GGA-PBEsol run on MgTaRh2 in Fm-3m (remark: without LO-TO splitting) finished: maximum zone-center phonon frequency (no LO-TO splitting) = 316 1/cm
MACE-MPA-0 (machine-learned potential) run on Zr2Pd3Ag in P4mm finished: G_VRH = 49.15 GPa, VRH Young's modulus = 132.1 GPa, c11 = 168.9 GPa, c12 = 135.8 GPa, c13 = 104.3 GPa, c33 = 253.0 GPa
GGA-PBEsol run on Au3NbSe2Te2 in Cmm2 (remark: without LO-TO splitting) finished: maximum zone-center phonon frequency (no LO-TO splitting) = 273 1/cm
AM05 run on ZnZr in P-3m1 finished: atomic volume = 18.9 Å³ per atom [measured: ZnZr (Pm-3m): volume 18.56 Å³/atom (diffraction)]